Simulation summary

With PET-MAD-S 1.6 (machine-learned potential), we obtain for Ta4Mo3Ir (Pmmm) (+2.4% biaxial strain in the (001) plane) an energy relative to the unstrained cell of 18.36 meV/atom and a mean in-plane stress, positive in tension of 7.065 GPa.

With MN12-SX, we obtain for In3LaY4O12 (P-1, #2) a computed smallest direct gap of 3.734 eV.

With MS2, we obtain for Sn7Ir3 (Im-3m, #229) a density of states within about 0.4 eV of the Fermi level of 0.278 states/eV per atom.

Calculations on C2HCl5 (Pnma, #62) (uniaxial strain ε = +0.8% along [001]) with SCAN0 yield a computed smallest direct gap of 7.186 eV.

With DD-RSH-CAM, we obtain for LiLa2TaO6 (P21/c) (+3.6% shear strain between [100] and [010]) a computed band gap of 6.89 eV.

Calculations on Rb3AlF6 (I4/m) with M06-SX yield a mean electron mass of 0.49 m_e.

With PET-MAD-S 1.6 (machine-learned potential), we obtain for Nb2RhIrBa2F2 (P-4m2, #115) (remark: without LO-TO splitting) a top optical phonon of 210 cm-1.

With LDA, we obtain for NiPtHf2Ge2 (R3m, #160) an energy of formation of -0.88 eV/atom.

Calculations on Co2V3 (P4/mmm, #123) with PBEsol+DMFT yield a largest lasting moment of a d shell in the paramagnet of 0.769 μB, a largest instantaneous moment of a d shell of 1.963 μB and a mass enhancement of the quasiparticles of 1.888.

With r2SCAN+D3(BJ), we obtain for C10H24Cu2N4O8 (P-1, #2) (at a pressure of 8 GPa) (remark: not the ground state; doubtful: two programs disagree under rVV10) a lattice constant b of 7.864 Å.

With PET-MAD-S 1.6 (machine-learned potential), we obtain for AlInCaF6 (P312, #149) a volume of 16.8 Å³/atom.

With HSE06, we obtain for CdMgSSe (R3m) a density of 3.990 g/cm³, a mean distance to the nearest neighbour of 2.517 Å, a lattice constant a of 4.179 Å, a lattice constant c of 40.91 Å and a mean distance from the Mg site to its 4 nearest neighbours of 2.515 Å.

With HSE06+D3, we obtain for ZrS3 (Cmcm, #63) (at a pressure of 3 GPa) a computed smallest direct gap of 1.689 eV and a hole mass (harmonic mean over directions) of 1.031 m_e. Experimentally, ZrS3 (P21/m) at ambient pressure has a hole mass of 0.49 m_e (along a, nano-ARPES). Experimentally, ZrS3 (ZrSe3 type, P21/m) at ambient pressure has a smallest direct gap of 2.57 eV (single crystal, E perpendicular to b, optical absorption).

With SevenNet-l3i5 (machine-learned potential), we obtain for Pt2PdRh21 (Immm, #71) a shear modulus (Hill average) of 93.31 GPa, a Young's modulus (Hill average) of 249.8 GPa, a Poisson's ratio (Hill average) of 0.338, a longitudinal speed of sound in a polycrystal of 5.471 km/s, a transverse speed of sound in a polycrystal of 2.704 km/s and an elastic Debye temperature of 371.4 K.

With LDA, we obtain for AlMoV2 (P42/mmc, #131) (uniaxial strain ε = -1% along [110]) a computed band gap of 0.00 eV.

Calculations on MoV3Nb2 (R-3m, #166) ((0001) plane strained biaxially by -1%) with r2SCAN yield a computed band gap of 0.00 eV.